First-principles data

When the titanium tungsten indium carbide TiWInC [P-6m2] is calculated with r2SCAN, the V/N is 14.6 Å³/atom.

When C15b Laves phase CaMgNi4 is calculated with HSEsol, the lowest zone-center optical phonon frequency (negative if imaginary) is 151.0 cm⁻¹.

When lithium scandium oxide [I41/amd] (lattice parameters set to LiAlO2 values) is calculated with PBEsol, the calculated min. direct gap is 3.716 eV.

We ran HSE06 on Ba2AsI [R3m] and found that its calculated min. direct gap is 2.057 eV.

We ran r2SCAN on Lu2BiAsO8 [C2] and found that its minimum distance from As to its nearest neighbors is 1.706 Å and its longest As bond length in the first coordination shell is 1.720 Å.

When the Hf-Rh-Pt compound HfRhPt [P63/mmc] is calculated with HSE12s, the calculated band-gap energy is 0.00 eV.

When Hg3NI3 [Pm] is calculated with r2SCAN, the average of the 4 shortest interatomic distances from the N site is 2.192 Å.

When BaFBr [Pnma] is calculated with PBEsol, the V/N is 30.5 Å³/atom. Measurements on BaFBr (P4/nmm) find a volume of 25.20 Å³/atom (diffraction).

When CaMgSeS [Amm2] (-2.4% axial strain in the [010] direction) is calculated with PBEsol, the calculated band-gap energy is 2.47 eV.

We ran HSE06 on Rb3SeF [Pm-3m] and found that its mass per unit volume is 3.715 g/cm^3, its average nearest-neighbor distance is 2.929 Å, its unit cell dimension a is 5.410 Å and its average of the 2 shortest interatomic distances from the Rb site is 2.705 Å.

When YAgTe2 [P3m1] is calculated with r2SCAN, the E_form is -1.09 eV atom⁻¹.

We ran r2SCAN on the silver palladium oxide AgPdO2 [Pmmm] and found that its DOS within ~0.2 eV of E_F is 0.402 states/eV per atom, its average v_F is 3.373 10⁵ m/s, its direction-averaged ω_p is 3.187 eV and its orientation-averaged ρλ product is 18.69 10⁻¹⁶ Ω m².

When Na4BrCl3 [Amm2] is calculated with PBEsol, the electron effective mass m* is 0.47 m_e.

We ran LAK on NbWCN [Pmn21] and found that its DOS within ~0.2 eV of E_F is 0.099 states/eV per atom.

We ran PET-OMAD-S (machine-learned potential) on MgHg3S2Te2 [Amm2] (lattice parameters set to CdHg3S2Te2 values) and found that its lowest zone-center optical phonon frequency (negative if imaginary) is 15.67 cm⁻¹.

We ran LDA on wurtzite cadmium monoxide [P63mc] (under biaxial strain of +1.5% in the (10-10) plane) and found that its lowest zone-center optical phonon frequency (negative if imaginary) is 48.54 cm⁻¹.